Simulation summary

formula & symmetry & functional & result & expt. \\
\hline
Ga6Rh5Ni & #12 & r2SCAN & absorption of a small sphere in water (400 to 700 nm) 17 μm²/μm³; absorption of a small sphere in water (700 to 1350 nm) 6.9 μm²/μm³ & - \\
ordered YTe0.25Se0.25S0.5 & #10 & r2SCAN & shear modulus 42.4 GPa; Young's modulus 109 GPa; Poisson ratio 0.28; density 5.45 g/cm³; hydrostatic bulk modulus 82.5 GPa; universal anisotropy index 1.9 & - \\
In2CoIO8 & #65 & r2SCAN & electron density of states mass 21 m_e; effective density of conduction states at 300 K 2.5e+21 per cm³; distance to the next conduction band of its spin 0.17 eV; hole mass 2.3 m_e; hole density of states mass 9.0 m_e; effective density of valence states at 300 K 6.8e+20 per cm³ & - \\
Ga2Zn5Pt4 & #10 & r2SCAN & reflectance (450 nm) 48 %; reflectance (550 nm) 52 %; reflectance (633 nm) 58 %; reflectance (650 nm) 59 % & - \\
PtMn2Sc3Ge3 & #38 & r2SCAN & sizes of spin moments (with spin-orbit coupling, Mn) 3.59 μB & - \\
C6H22Cl7N4Rh & #15 & r2SCAN+rVV10 & volume 10.5 Å³ per atom & volume 10.76 Å³/atom (123 K, diffraction) \\
PbSr4Cl10 & #87 & r2SCAN+rVV10 & distance to the next valence band 0.07 eV & - \\
ThCr2Si2-type Pd2SrSb2 & - & r2SCAN & interband ε2 (0.5 eV) 22; interband ε2 (0.75 eV) 11; interband ε2 (1 eV) 8.3; interband ε2 (1.25 eV) 7.6; interband ε2 (1.5 eV) 10; interband ε2 (2 eV) 11 & - \\
K3Sb2Cl9 & P-3m1 & HSE06 & computed least direct gap 2.89 eV; computed band gap with spin-orbit coupling 2.50 eV; computed least direct gap with spin-orbit coupling 2.69 eV & - \\
Al7Y12As & #140 & r2SCAN & electrons per atom (filled shells, As 4p) 3.9; band centre from the Fermi level (filled shells, As 4p) -3.22 eV & - \\
FeCo2Ni & P4/mmm & r2SCAN & volume 10.9 Å³ per atom & - \\
Al5IrNiLa & #44 & r2SCAN & nearest neighbours (Ni–Al) 2.26 Å; nearest neighbours (Ir–Al) 2.38 Å; nearest neighbours (La–Ni) 3.24 Å & - \\